Computed values

compound	space group	system	functional	remark	work function [eV]	experimental value
trigonal VS2	P-3m1	sheet, 2-layer-thick film	DFT (PBE)	-	5.50	-
orthorhombic PdNiGeSi(010) surface	Pmc21	12.1 Å slab	DFT (PBEsol)	-	4.37	-
cubic TaAl12(001) surface	Im-3	11.5 Å slab	r2SCAN meta-GGA	-	4.19	-
tetragonal BaCu2PAs(100) surface	I4mm	6.1 Å slab	WC	-	3.83	-
tetragonal LuNi2B2C(100) surface	I4/mmm	8.7 Å slab	r2SCAN meta-GGA	-	4.30	-
CoTi	Pm-3m	(110) surface, 16.6 Å film	DFT (PBE)	doubtful	3.97	-
3R-TaS2	-	sheet, 1-layer	DFT-LDA	-	6.17	TaS2 (P63/mmc): work function = 5.6 eV
rhombohedral WSSe	R3m	sheet, 4-layer-thick film	r2SCAN meta-GGA	doubtful	3.31	-
orthorhombic AgCu2Sn(100) surface	Pmn21	8.9 Å slab	revPBE	-	4.30	-
rutile RuO2(100) surface	-	6.7 Å slab	AM05	-	5.56	RuO2 (P42/mnm): work function = 4.95 eV (uniformly oxidised above 600 C)
tetragonal PtNiGa2(110) surface	P4/mmm	4.2 Å slab	DFT-LDA	-	5.14	-
rhombohedral Ag3Al4(11-20) surface	R3m	5.8 Å slab	DFT (PBE)	-	3.97	-
trigonal CoNiAsI	P3m1	sheet, 1-layer	DFT-LDA	doubtful	3.71	-
GaTe	-	Br on the Te site in a sheet, 1 in every 18 substituted	DFT (PBE)	-	3.96	-
monoclinic RuNi7Si4(100) surface	C2/m	5.1 Å slab	DFT (PBEsol)	-	4.44	-
orthorhombic HfTa2C3(010) surface	Immm	9.0 Å slab	DFT (PBEsol)	-	3.49	-
rhombohedral Bi	R-3m	(11-20) surface, 11.5 Å film	optB88-vdW	-	4.24	Bi (R-3m): work function = 4.32 eV (approximate, photoelectric threshold)
beta1-Cu3Al(110) surface	-	4.1 Å slab	DFT-LDA	-	4.79	-
hexagonal TaSe2	P63/mmc	sheet, 3-layer-thick film	DFT-LDA	-	5.69	TaSe2 (P63/mmc): work function = 5.5 eV (film, 4 layers, in-situ ultraviolet photoemission)
tetragonal Pt2AgZn(110) surface	P4/mmm	4.0 Å slab	DFT (PBEsol)	-	5.21	-
monoclinic WTi5C6(100) surface	C2/m	19.2 Å slab	DFT (PBE)	-	4.05	-
PtNiGeSi	P4mm	(110) surface, 4.7 Å film	DFT (PBEsol)	-	4.93	-
MoS2	-	Re on the Mo site in a sheet, with 25% rhenium	TPSS	-	4.02	-
NdRh2Si2	I4/mmm	(100) surface, 4.0 Å film	DFT (PBE)	-	3.80	-
monoclinic IrAl3(010) surface	C2/m	4.4 Å slab	DFT-LDA	-	4.42	-
rhombohedral SiC(11-20) surface	R3m	4.6 Å slab	revPBE	-	4.86	SiC (phase not stated): work function = 3.5 eV (thermionic emission)
LaTe3	Cmcm	sheet, 2 layers	PBE+D3(BJ)	-	4.99	LaTe3 (Cmcm): work function = 4.7 eV (film, 20 nm, (010) face, Kelvin probe force microscopy immediately after exfoliation)
rhombohedral B2CTe	R3m	sheet, 4-layer-thick film	optB86b-vdW	doubtful	4.39	-
NiAs	-	(11-20) film, ~7 Å thick	DFT (PBEsol)	-	4.80	-
cubic Ru(111) surface	Fm-3m	4.4 Å slab	r2SCAN meta-GGA	-	5.04	Ru (P63/mmc): work function = 4.73 eV (contact potential difference)
hexagonal TaSiC2(11-20) surface	P63mc	6.4 Å slab	DFT (PBEsol)	-	4.02	-
rhombohedral GeBi2Se4	R3m	sheet, 2-layer-thick film	r2SCAN+rVV10	doubtful: the k-mesh, or the interpolation on it, may be too coarse	4.62	-